CaIr5 (P6/mmm)
functional: r2SCAN
V/N: 17.4 Å³/atom

In2Ga5PSb6 (R3m), under uniaxial strain of +2.4% in the [0001] direction
functional: PBEsol
V/N: 29.4 Å³/atom

Ti8Ru (I4/mmm), pressurized to 12 GPa
functional: PBEsol
density of states within about 0.2 eV of the Fermi energy: 1.537 states/eV per atom

GeBi2Te4 (R-3m), under uniaxial strain of -3.6% in the [11-20] direction
functional: r2SCAN+rVV10
V/N: 32.1 Å³/atom
experimental value: unstrained GeBi2Te4 (R-3m): volume = 29.61 Å³/atom (diffraction)

CdPb4Se5 (I4/mmm), under biaxial strain of +2% in the (110) plane
functional: r2SCAN
direction-averaged hole mass mh (harmonic mean): 0.235 m₀
ΔE vs. the undeformed cell: 7.810 meV atom⁻¹
mean in-plane normal stress in the tension-positive convention: 2.012 GPa

Pt2Ni3Pb4 (P3m1), -0.75% biaxial strain in the (0001) plane
functional: MS-B86bl
density of states within about 0.2 eV of the Fermi energy: 0.512 states/eV per atom

InSe (indium monoselenide) (C2/m), under biaxial strain of -1.5% in the (100) plane
functional: HSE06+D3
remark: doubtful: the k-points may have missed a band edge, or a crossing of bands
computed band gap: 2.09 eV
experimental value: unstrained InSe (phase not stated): band gap = 1.3 eV (298 K, direct, bulk)

Li2CaAg2As2 (R-3m)
functional: mBEEF
density of states within about 0.2 eV of the Fermi energy: 0.087 states/eV per atom

MgHg3S4 (R3m), under uniaxial strain of +1% in the [1-100] direction
functional: r2SCAN
ΔE vs. the undeformed cell: 0.347 meV atom⁻¹
longitudinal stress in uniaxial tension (+) or compression (−): 0.463 GPa

ZrWV2C4 (C2/m)
functional: r2SCAN
V/N: 10.3 Å³/atom

C6H9TlF3NO (P2_1/c)
functional: LDA
remark: doubtful: it includes the strain energy of another functional's geometry
formation energy from the elements: -0.65 eV per atom

C2H6Br5SeTa (Cmc2_1), under biaxial strain of +1.6% in the (100) plane
functional: mBEEF
computed minimum direct band gap: 2.319 eV

Fe5Pt4Pd (Pmmm)
functional: EAM (force field)
bulk modulus B: 202 GPa

Sn3SiC (Ima2), pressurized to 4 GPa
functional: AM05
remark: doubtful
density of states within about 0.2 eV of the Fermi energy: 0.296 states/eV per atom

GaB2NSb2 (P3m1)
functional: r2SCAN
density of states within about 0.2 eV of the Fermi energy: 0.073 states/eV per atom
Hill shear modulus: 73.47 GPa
Young's modulus (Voigt–Reuss–Hill average): 178.4 GPa
C11: 212.0 GPa
C12: 58.33 GPa
C13: 35.26 GPa

3R-molybdenum diselenide (R3m)
functional: rev-vdW-DF2
CBM effective mass: 0.59 m₀
experimental value: MoSe2 (1H monolayer, P63/mmc): electron mass = 0.8 m_e (monolayer, temperature dependence of Shubnikov-de Haas oscillation amplitude)

Ba4Al6O12Te (I-43m)
functional: MACE-MPA-0 (machine-learned potential)
V/N: 19.9 Å³/atom

Ga4B2P5Sb (P3m1)
functional: PET-OMat-S (machine-learned potential)
C44: 26.54 GPa
Poisson's ratio (Voigt–Reuss–Hill average): 0.316
empirically estimated Vickers hardness: 5.221 GPa
polycrystalline longitudinal elastic wave velocity vl: 5.492 km s⁻¹
polycrystalline shear wave velocity: 2.848 km s⁻¹
Debye temperature derived from elastic moduli: 357.3 K

Pd3Fe2Co (Cm)
functional: PBEsol
density of states within about 0.2 eV of the Fermi energy: 0.811 states/eV per atom
electron spin polarization in an energy window around EF: -61.89 %
maximum atom-resolved spin moment: 2.851 μ_B

Mg4CdZnS6 (P2/m)
functional: BLYP
CBM effective mass: 0.31 m₀

Co3Ni (R-3m)
functional: PBEsol
magnetization M: 1.41 μB/atom

fcc argon (Fm-3m)
functional: r2SCAN+D3(BJ)
lowest photon energy hν with α ≥ 10 μm⁻¹: 10.20 eV
589 nm reflectivity: 2.521 %
index of refraction n for 589 nm light: 1.377
absorption index k at 589 nm: 0.000
index of refraction n for 193 nm light: 1.439
absorption index k at 193 nm: 0.000
experimental value: refractive index = 1.291 (solid, at 589 nm, 20 K)

TiPt8 (I4/mmm)
functional: r2SCAN-L
formation energy from the elements: -0.45 eV per atom

trigonal yttrium oxyfluoride
functional: HSE06+D3(BJ)
computed minimum direct band gap: 6.603 eV
experimental value: band gap = 7.2 eV (powder)